Simulation summary

Crystal & Symmetry & Case & Theory & Remark & Volume [Å³ per atom] & measured \\
\hline
2H-germanium carbide & - & biaxially strained by -1.5% in the (0001) plane & PET-OMat-S (machine-learned potential) & - & 12 & - \\
Mg3La3NiPd2 & P-62m & -1% biaxial strain in the (10-10) plane & r²SCAN & - & 23 & - \\
V$_4$CdO$_{10}$ & Amm2, No. 38 & - & SevenNet-0 (machine-learned potential) & - & 16 & - \\
In$_3$GaTe$_4$ & Pmmm, No. 47 & ε_[010] = -1.6%, uniaxial & r²SCAN & - & 29 & - \\
YbNiIn$_2$ & Cmcm, No. 63 & - & r²SCAN & - & 21 & volume = 21.08 Å³/atom (diffraction) \\
Fe$_2$Ru$_9$Au & P4/mmm, No. 123 & - & GGA-PBEsol & - & 13 & - \\
TiAgSi2 & P4/nmm & - & PET-OMat-S (machine-learned potential) & - & 15 & - \\
Zn$_8$S$_3$O$_2$SeTe$_2$ & Pmm2, No. 25 & - & GGA-PBEsol & - & 19 & - \\
MoGe$_2$ (molybdenum digermanide) & P6$_2$22, No. 180 & biaxially strained by +0.75% in the (0001) plane & r2SCAN+D3(BJ)-ATM & - & 15 & unstrained MoGe2 (Pnma): volume = 15.65 Å³/atom (diffraction) \\
Pb6STe5 & C2/m & - & MACE-MPA-0 (machine-learned potential) & - & 34 & - \\
ludlockite PbFe$_4$As$_{10}$O$_{22}$ & - & biaxially strained by +1% in the (001) plane & rVV10 & not the ground state & 15 & unstrained PbFe4As10O22 (P-1): volume = 15.02 Å³/atom (diffraction) \\
In$_3$P$_2$As & P$\bar{4}$m2, No. 115 & P$\bar{4}$m2 ordered phase, 22% dissimilar pairs & GFN1-xTB (tight binding) & - & 27 & - \\
Sr$_3$RuFe$_2$O$_9$ & P4/mmm, No. 123 & - & r²SCAN & doubtful & 12 & - \\
Sn$_3$GeO$_8$ & C222, No. 21 & - & SG4 & - & 13 & - \\
TeSe & P1 & +1% uniaxial strain along [100] & rev-vdW-DF2 & doubtful: it relaxed to a cell whose proportions differ from the given one's by over 8% & 29 & - \\
Al$_3$In$_4$N$_4$P$_3$ & Imm2, No. 44 & - & r2SCAN+rVV10 & - & 17 & - \\
TlRuCrO$_6$ & P312, No. 149 & - & SevenNet-0 (machine-learned potential) & - & 12 & - \\
Lu$_4$ScGa$_5$ & P4/mmm, No. 123 & - & PET-OMat-S (machine-learned potential) & - & 21 & - \\
C6N6O3 & P21 & at 6 GPa & HSE06+D3 & doubtful: it relaxed to a cell whose proportions differ from the given one's by over 8% & 10 & - \\
Au2BiSe & R-3m & - & PET-OMAD-S (machine-learned potential) & - & 22 & - \\
CuAgBiF$_8$ & Cm, No. 8 & - & GGA-PBEsol & - & 15 & - \\
paraelectric lithium niobate & R$\bar{3}$c, No. 167 & - & r2SCANh & - & 11 & volume = 10.29 Å³/atom (diffraction) \\
Heusler MgNi$_2$Sb & - & - & GGA-PBEsol & - & 14 & volume = 13.84 Å³/atom (diffraction) \\
PdNiSn$_2$ & P2$_1$/m, No. 11 & P = 6 GPa & HSE & - & 17 & - \\